Simulation summary

* cubic antiperovskite Ca3NSb: DFT-PBEsol GH 53.55 GPa, Hill-averaged Young's modulus 125.0 GPa, elastic stiffness coefficient c11 135.7 GPa, elastic stiffness coefficient c12 26.22 GPa, elastic stiffness coefficient c44 52.78 GPa
* D022 tantalum trialuminide (space group I4/mmm): PET-OMAD-S (machine-learned potential) GH 82.75 GPa, Hill-averaged Young's modulus 202.6 GPa, elastic stiffness coefficient c11 209.3 GPa, elastic stiffness coefficient c12 114.3 GPa, elastic stiffness coefficient c13 46.52 GPa, elastic stiffness coefficient c33 269.3 GPa
* Cd2STe (space group P-4m2): DFT-PBEsol GH 14.87 GPa, Hill-averaged Young's modulus 40.58 GPa, elastic stiffness coefficient c11 76.98 GPa, elastic stiffness coefficient c12 30.68 GPa, elastic stiffness coefficient c13 43.54 GPa
* B1 rubidium chloride: DFT-PBEsol GH 8.39 GPa, Hill-averaged Young's modulus 21.53 GPa, elastic stiffness coefficient c11 38.87 GPa, elastic stiffness coefficient c12 5.40 GPa, elastic stiffness coefficient c44 5.08 GPa, Poisson's ratio (Voigt–Reuss–Hill average) 0.283 [measured: shear modulus 7.8 GPa, Young's modulus 21 GPa (cubic, polycrystal, 293 K), C11 36.4 GPa (295 K), C12 6.2 GPa (single crystal, 300 K), C44 4.7 GPa (rock salt, single crystal), Poisson's ratio 0.29 (cubic, 293 K, polycrystal average from single-crystal data)]
* Ga2PAs (space group P3m1): DFT-PBEsol GH 47.16 GPa, Hill-averaged Young's modulus 117.4 GPa, elastic stiffness coefficient c11 145.8 GPa, elastic stiffness coefficient c12 48.85 GPa, elastic stiffness coefficient c13 32.17 GPa
* ScAlN2 (space group P-4m2): PET-OMAD-S (machine-learned potential) GH 61.53 GPa, Hill-averaged Young's modulus 164.4 GPa, elastic stiffness coefficient c11 288.5 GPa, elastic stiffness coefficient c12 73.20 GPa, elastic stiffness coefficient c13 138.2 GPa, elastic stiffness coefficient c33 225.5 GPa
* LiH (space group Fm-3m), at 10 GPa: DFT-PBEsol GH 65.25 GPa, Hill-averaged Young's modulus 149.1 GPa, elastic stiffness coefficient c11 169.7 GPa, elastic stiffness coefficient c12 19.35 GPa, elastic stiffness coefficient c44 59.37 GPa [measured: LiH (Fm-3m) at ambient pressure: shear modulus 35.6 GPa (polycrystal, 298 K, 7Li isotope, ultrasound), Young's modulus 79.3 GPa (polycrystal, 298 K, 7Li isotope, Voigt average of single-crystal constants, ultrasound), C12 14.93 GPa (single crystal, 298 K, 7Li isotope, adiabatic), C44 42.4 GPa (single crystal, ultrasonic sound velocity); LiH (NaCl type, Fm-3m) at ambient pressure: C11 67.5 GPa (single crystal, 298 K, 7Li isotope, ultrasonic)]
* O3-NaRhO2, +2% biaxial strain in the (0001) plane: DFT-PBEsol GH 70.52 GPa, Hill-averaged Young's modulus 175.9 GPa, elastic stiffness coefficient c11 272.7 GPa, elastic stiffness coefficient c12 73.49 GPa, elastic stiffness coefficient c13 62.09 GPa
* InGaAlP3 (space group Imm2): PET-OMAD-S (machine-learned potential) GH 36.39 GPa, Hill-averaged Young's modulus 93.90 GPa, Poisson's ratio (Voigt–Reuss–Hill average) 0.290, empirical Vickers hardness estimate 5.495 GPa, longitudinal sound speed in the polycrystalline material 5.655 km/s, speed of sound (shear waves, polycrystal) 3.075 km/s
* rock-salt BaSe (space group Fm-3m), +2% biaxial strain in the (001) plane: DFT-PBEsol GH 21.42 GPa, Hill-averaged Young's modulus 53.23 GPa, energy relative to the unstrained structure 7.945 meV atom⁻¹, mean in-plane stress (negative in compression) 1.797 GPa, Poisson's ratio (Voigt–Reuss–Hill average) 0.242
* B3N2P (space group I-4m2), -1% biaxial strain in the (100) plane: DFT-PBEsol GH 260.7 GPa, Hill-averaged Young's modulus 602.5 GPa, energy relative to the unstrained structure 3.438 meV atom⁻¹, mean in-plane stress (negative in compression) -7.288 GPa, Poisson's ratio (Voigt–Reuss–Hill average) 0.156
* GaSb (gallium(III) antimonide): DFT-PBEsol GH 30.78 GPa, Hill-averaged Young's modulus 77.09 GPa, elastic stiffness coefficient c11 81.10 GPa, elastic stiffness coefficient c12 37.21 GPa, elastic stiffness coefficient c44 38.62 GPa, Poisson's ratio (Voigt–Reuss–Hill average) 0.252 [measured: shear modulus 34 GPa (polycrystal, 298 K), Young's modulus 76 GPa (cubic, 298 K), C11 88.5 GPa (ZnS type, single crystal, adiabatic), C12 40.33 GPa (298 K, ultrasonic wave velocities), C44 43.22 GPa (cubic), Poisson's ratio 0.3 (sphalerite)]
* Au (gold), at 4.5 GPa: PET-OMAD-S (machine-learned potential) GH 22.89 GPa, Hill-averaged Young's modulus 65.96 GPa, elastic stiffness coefficient c11 205.0 GPa, elastic stiffness coefficient c12 177.9 GPa, elastic stiffness coefficient c44 32.54 GPa, Poisson's ratio (Voigt–Reuss–Hill average) 0.441 [measured: Au (Fm-3m) at ambient pressure: shear modulus 27 GPa, Young's modulus 81 GPa (hard); Au (fcc, Fm-3m) at ambient pressure: C11 186 GPa (single crystal, 298 K), C12 159 GPa, C44 42 GPa (298 K), Poisson's ratio 0.42 (as drawn)]
* NbAs2 (space group C2/m): PET-OMAD-S (machine-learned potential) GH 74.23 GPa, Hill-averaged Young's modulus 185.5 GPa, Poisson's ratio (Voigt–Reuss–Hill average) 0.250, longitudinal sound speed in the polycrystalline material 5.424 km/s, speed of sound (shear waves, polycrystal) 3.133 km/s, θD^el 396.8 K
* RbN3 (rubidium azide) (space group P4/mmm): PET-MAD-S 1.6+D3(BJ) (machine-learned potential) GH 6.64 GPa, Hill-averaged Young's modulus 18.08 GPa, elastic stiffness coefficient c11 31.45 GPa, elastic stiffness coefficient c12 9.03 GPa, elastic stiffness coefficient c13 14.45 GPa, elastic stiffness coefficient c33 74.01 GPa
* Na2HF (space group P4/mmm): DFT-PBEsol GH 25.49 GPa, Hill-averaged Young's modulus 61.78 GPa, maximum zone-centre phonon frequency ω_max of the modelled cell 839.1 cm⁻¹, excess enthalpy over a mechanical mixture of Fm-3m NaF and Fm-3m NaH 8.508 meV atom⁻¹, Poisson's ratio (Voigt–Reuss–Hill average) 0.212, longitudinal sound speed in the polycrystalline material 5.737 km/s
* GaAs (gallium monoarsenide), +4.5% biaxial strain in the (001) plane: DFT-PBEsol GH 39.26 GPa, Hill-averaged Young's modulus 95.39 GPa, energy relative to the unstrained structure 27.82 meV atom⁻¹, Poisson's ratio (Voigt–Reuss–Hill average) 0.215, longitudinal sound speed in the polycrystalline material 4.621 km/s, speed of sound (shear waves, polycrystal) 2.784 km/s [measured: unstrained GaAs (F-43m): shear modulus 46.6 GPa, Young's modulus 119 GPa (single crystal), longitudinal speed of sound 5.09 km/s (298 K), transverse speed of sound 3.35 km/s (single crystal, 300 K, piezoelectrically active shear mode); unstrained GaAs (sphalerite, F-43m): Poisson's ratio 0.29]
* WRuSi (space group F-43m): DFT-PBEsol GH 85.64 GPa, Hill-averaged Young's modulus 229.8 GPa, elastic stiffness coefficient c11 323.1 GPa, elastic stiffness coefficient c12 201.5 GPa, elastic stiffness coefficient c44 107.8 GPa, Poisson's ratio (Voigt–Reuss–Hill average) 0.342
* HfPtSi (space group F-43m): PET-OMAD-S (machine-learned potential) GH 59.65 GPa, Hill-averaged Young's modulus 158.7 GPa, elastic stiffness coefficient c11 217.9 GPa, elastic stiffness coefficient c12 124.3 GPa, elastic stiffness coefficient c44 70.11 GPa, Poisson's ratio (Voigt–Reuss–Hill average) 0.330
* Zn2STe (space group P-4m2): PET-OMAD-S (machine-learned potential) GH 28.77 GPa, Hill-averaged Young's modulus 74.38 GPa, elastic stiffness coefficient c11 112.1 GPa, elastic stiffness coefficient c12 24.13 GPa, elastic stiffness coefficient c13 44.80 GPa, elastic stiffness coefficient c33 86.70 GPa
* Zr2HfCN2 (space group I4/mmm): PET-OMAD-S (machine-learned potential) GH 147.4 GPa, Hill-averaged Young's modulus 366.3 GPa, elastic stiffness coefficient c11 429.1 GPa, elastic stiffness coefficient c12 191.4 GPa, elastic stiffness coefficient c13 97.60 GPa, elastic stiffness coefficient c33 502.2 GPa
* MoZrTiN3 (space group I4mm): SevenNet-0 (machine-learned potential) GH 68.38 GPa, Hill-averaged Young's modulus 187.2 GPa, elastic stiffness coefficient c11 384.4 GPa, elastic stiffness coefficient c12 278.4 GPa, elastic stiffness coefficient c13 128.1 GPa, elastic stiffness coefficient c33 344.2 GPa
* TiRhCoAl (space group P4mm): PET-OMat-S (machine-learned potential) GH 68.00 GPa, Hill-averaged Young's modulus 180.2 GPa, elastic stiffness coefficient c11 239.2 GPa, elastic stiffness coefficient c12 134.7 GPa, elastic stiffness coefficient c13 144.7 GPa, elastic stiffness coefficient c33 216.3 GPa
* orthorhombic SiS2 (space group Ibam), -1.2% biaxial strain in the (100) plane: PBE+D3(BJ) GH 8.14 GPa, Hill-averaged Young's modulus 21.26 GPa, energy relative to the unstrained structure 1.846 meV atom⁻¹, mean in-plane stress (negative in compression) -0.912 GPa, Poisson's ratio (Voigt–Reuss–Hill average) 0.306
* HfNbCN (space group P3m1): SevenNet-l3i5 (machine-learned potential) GH 133.8 GPa, Hill-averaged Young's modulus 348.6 GPa, elastic stiffness coefficient c11 470.8 GPa, elastic stiffness coefficient c12 206.2 GPa, elastic stiffness coefficient c13 195.8 GPa, elastic stiffness coefficient c33 521.8 GPa
* brucite (MgH2O2), +1% uniaxial strain along [11-20]: PBE+D3(BJ) GH 42.96 GPa, Hill-averaged Young's modulus 102.6 GPa, energy relative to the unstrained structure 0.296 meV atom⁻¹, σ (uniaxial, tension positive) 1.474 GPa, Poisson's ratio (Voigt–Reuss–Hill average) 0.194 [measured: unstrained MgH2O2 (P-3m1): shear modulus 33.4 GPa (Brillouin elastic constants)]
* HgZnTe2 (space group P3m1): PET-OMAD-S (machine-learned potential) GH 15.74 GPa, Hill-averaged Young's modulus 42.10 GPa, elastic stiffness coefficient c11 63.42 GPa, elastic stiffness coefficient c12 35.28 GPa, elastic stiffness coefficient c13 27.99 GPa, elastic stiffness coefficient c33 80.31 GPa
* B3 aluminum monophosphide: DFT-PBEsol GH 46.02 GPa, Hill-averaged Young's modulus 117.3 GPa, elastic stiffness coefficient c11 127.9 GPa, elastic stiffness coefficient c12 66.07 GPa, elastic stiffness coefficient c44 60.06 GPa
* B1 potassium fluoride: DFT-PBEsol GH 18.33 GPa, Hill-averaged Young's modulus 46.60 GPa, elastic stiffness coefficient c11 71.80 GPa, elastic stiffness coefficient c12 14.94 GPa, elastic stiffness coefficient c44 13.57 GPa [measured: shear modulus 16.7 GPa (rock salt, 295 K, Hill average of single-crystal constants, ultrasonic pulse), Young's modulus 41 GPa, C11 65.6 GPa (NaCl type, single crystal, 298 K), C12 14.6 GPa (NaCl structure, single crystal, 298 K, adiabatic, ultrasonic), C44 12.5 GPa (cubic, single crystal, 298 K)]
* VNbCN (space group P3m1): PET-MAD-S 1.6 (machine-learned potential) GH 171.9 GPa, Hill-averaged Young's modulus 424.6 GPa, elastic stiffness coefficient c11 530.0 GPa, elastic stiffness coefficient c12 197.3 GPa, elastic stiffness coefficient c13 80.88 GPa, elastic stiffness coefficient c33 624.9 GPa
* ScAl3 (scandium trialuminide) (space group Pm-3m), on the lattice of RhAl3: PET-OMat-S (machine-learned potential) GH 105.1 GPa, Hill-averaged Young's modulus 259.8 GPa, elastic stiffness coefficient c11 279.8 GPa, elastic stiffness coefficient c12 106.2 GPa, elastic stiffness coefficient c44 119.4 GPa, Poisson's ratio (Voigt–Reuss–Hill average) 0.236 [measured: unstrained ScAl3 (L1_2, Pm-3m): shear modulus 68 GPa (298 K), Young's modulus 166 GPa (298 K), Poisson's ratio 0.22 (298 K)]
* cubic strontium dichloride, at 1.5 GPa: DFT-PBEsol GH 16.05 GPa, Hill-averaged Young's modulus 43.04 GPa, elastic stiffness coefficient c11 81.79 GPa, elastic stiffness coefficient c12 26.71 GPa, elastic stiffness coefficient c44 11.01 GPa [measured: SrCl2 (Fm-3m) at ambient pressure: C11 70.2 GPa (195 K, ultrasonic pulse echo), C12 16.4 GPa; SrCl2 (fluorite, Fm-3m) at ambient pressure: shear modulus 16.1 GPa, C44 9.45 GPa (single crystal, 300 K, ultrasonic)]